Simulation summary

Task: estimate the DFT (LDA) result for ilmenite-type LiTaO3 (R-3).
Answer: harmonic mean of the directional hole effective masses 1.654 m_e

Q: What does DFT-PBEsol give for tetragonal YAlN2 (P4/mmm) (remark: without LO-TO splitting)?
A: The highest phonon wavenumber at q = 0 (without LO–TO splitting) is 609 1/cm.

Q: What does DFT-PBE give for orthorhombic TiMoSi4 (Amm2) ((001) plane strained biaxially by +3%, remaining dimensions unchanged)?
A: The density of electronic states g(E) within roughly 0.2 eV on either side of the Fermi level is 0.712 states/eV per atom, the E(ε) − E(0) is 27.82 meV atom⁻¹ and the average in-plane stress (tensile positive) is 9.627 GPa.

Task: estimate the MACE-MPA-0 (machine-learned potential) result for wurtzite SiC ((11-20)-plane biaxial strain: -1%).
Answer: cell volume per atom 10.5 Å³ per atom
Experimentally, unstrained SiC (P63mc) has a volume of 10.34 Å³/atom (diffraction).

Q: What does DFT-r2SCAN give for tetragonal ordered Mg0.8Zn0.2Se (I4/m)?
A: The effective mass of electrons is 0.34 m_e.

Q: What does HSE06@PBE give for orthorhombic CsO (Immm) (uniaxial [001] strain of +2%)?
A: The theoretical energy band gap is 3.42 eV.

Q: What does r2SCAN+D3(BJ) give for monoclinic ordered WSe0.75Te1.25 (Pm)?
A: The density of electronic states g(E) within roughly 0.4 eV on either side of the Fermi level is 0.213 states/eV per atom.

Q: What does CHGNet 0.3.0+D3(BJ) (machine-learned potential) give for orthorhombic ordered W0.75Mo0.25Se2 (Imm2) ((001)-plane biaxial strain: -1%)?
A: The E(ε) − E(0) is 1.292 meV atom⁻¹ and the average in-plane stress (tensile positive) is -1.148 GPa.